With HSE12, we obtain for the (100) surface of TiAgIn (No. 12) (14.3 Å film) a calculated band gap of 0.0 eV. Calculations on Li2SiSe2S (No. 36) with PBE0-1/3 yield a calculated band gap of 4.6 eV. With HSE06+D3(BJ), we obtain for a freestanding sheet of Zr2TaS6 (No. 12) (1 layer) a calculated band gap of 0.0 eV. Calculations on the (11-20) surface of InGa4AsSb4 (No. 160) (6.5 Å film) with BEEF-vdW yield a calculated band gap of 0.3 eV. With PBEsol, we obtain for the (001) surface of Ti3CuGa3 (No. 12) (13.4 Å film) a calculated band gap of 0.0 eV. Calculations on the (11-20) surface of YNi2CuGa4 (No. 166) (8.1 Å film) with HSE06 yield a calculated band gap of 0.0 eV. Calculations on the (001) surface of dibarium germanate (Ba2GeO4) (No. 139) (6.5 Å film) with MS-PBEl yield a calculated band gap of 2.0 eV. Calculations on Cs5HBr4 (I4/mmm) with mBEEF yield a calculated band gap of 3.4 eV. Calculations on Mg3CdGe2 (No. 224) with SCAN yield a calculated band gap of 0.0 eV. Calculations on V6MoSi (Pm-3) with LDA yield a calculated band gap of 0.0 eV. Calculations on the (100) surface of RuPtNi2 (No. 119) (5.4 Å film) with r2SCAN yield a calculated band gap of 0.0 eV. Calculations on W2B3 (Imm2) with vdW-DF2 yield a calculated band gap of 0.0 eV. With HSE06, we obtain for mercury(II) sulfide (HgS) (No. 59) a calculated band gap of 0.8 eV. Measurements on HgS (trigonal) find a band gap of 2.0 eV (approximate value). Calculations on the (001) surface of La2Au (Pnma) (4.7 Å film) with HSE06 yield a calculated band gap of 0.0 eV. Calculations on the (100) surface of CaRuIrSi2 (No. 119) (4.1 Å film) with HSE12s yield a calculated band gap of 0.0 eV. Calculations on the (001) surface of Sc2Zr2N3 (No. 12) (10.9 Å film) with HISS+SOC yield a calculated band gap of 0.0 eV. With HSE06, we obtain for LaRh (No. 11) a calculated band gap of 0.0 eV. With HSE06, we obtain for the (100) surface of MgRuGa (No. 38) (14.7 Å film) a calculated band gap of 0.0 eV. Calculations on the (110) surface of Bi2OSF2 (No. 26) (6.9 Å film) with HSE06 yield a calculated band gap of 3.4 eV. With HSE06, we obtain for the (110) surface of Sr2Ca (No. 139) (5.8 Å film) a calculated band gap of 0.0 eV. With PBEsol, we obtain for Zn4Al3InN4O4 (No. 1) a calculated band gap of 1.6 eV. With HSEsol, we obtain for the (100) surface of CdZn3O4 (No. 121) (7.0 Å film) a calculated band gap of 1.3 eV. In the lab, CdZn3O4 (alloy, P63mc) shows a band gap of 2.46 eV (film, near-band-edge luminescence). With PBEsol, we obtain for the (110) surface of FeCoNi4 (Pmm2) (6.0 Å film) a calculated band gap of 0.0 eV. Calculations on Tl2PtCl5Br (No. 107) with HSE06 yield a calculated band gap of 2.8 eV.